Calculated properties

* monoclinic yttrium cobalt germanide (Y2CoGe3) (Cm, No. 8): HSE06 cell volume per atom 19 Å^3/atom
* monoclinic Hf-Zr-Co-Cd compound HfZrCo2Cd (C2, No. 5): r2SCAN cell volume per atom 17 Å^3/atom
* tetragonal ordered Sn0.5Si0.5O2 (I-4, No. 82), P = 10 GPa: PET-MAD-S 1.6 (machine-learned potential) cell volume per atom 12 Å^3/atom
* tetragonal Ti-Rh-Al compound TiRhAl5 (P4/mmm, No. 123): HSE06 cell volume per atom 16 Å^3/atom
* trigonal Si5C (P3m1, No. 156), P = 4 GPa: HSE06 cell volume per atom 16 Å^3/atom
* rhombohedral InGa3P3Sb (R3m, No. 160): GAM cell volume per atom 25 Å^3/atom
* monoclinic lithium fluorosulfonate (C2/m, No. 12): SevenNet-l3i5+D3(BJ) (machine-learned potential) cell volume per atom 13 Å^3/atom; vs measured: volume = 13.50 Å³/atom (diffraction)
* LaAuZn2Ga (I-4m2): r2SCAN cell volume per atom 20 Å^3/atom
* trigonal ordered ZrS0.5Se1.5 (P-3m1, No. 164): r2SCAN+rVV10 cell volume per atom 25 Å^3/atom
* orthorhombic indium gallium aluminum antimonide (InGaAl3Sb5) (Imm2, No. 44): PET-OMat-S (machine-learned potential) cell volume per atom 31 Å^3/atom
* reidite (ZrSiO4) (I41/a), at 5 GPa: PET-MAD-S 1.6 (machine-learned potential) cell volume per atom 10 Å^3/atom; vs measured: ZrSiO4 (I41/a) at ambient pressure: volume = 10.09 Å³/atom (diffraction)
* rhombohedral sodium lithium calcium phosphide (Na2Li2CaP2) (R-3m, No. 166), uniaxially strained by -1.6% along [1-100]: PET-OMAD-S+D3(BJ) (machine-learned potential) cell volume per atom 18 Å^3/atom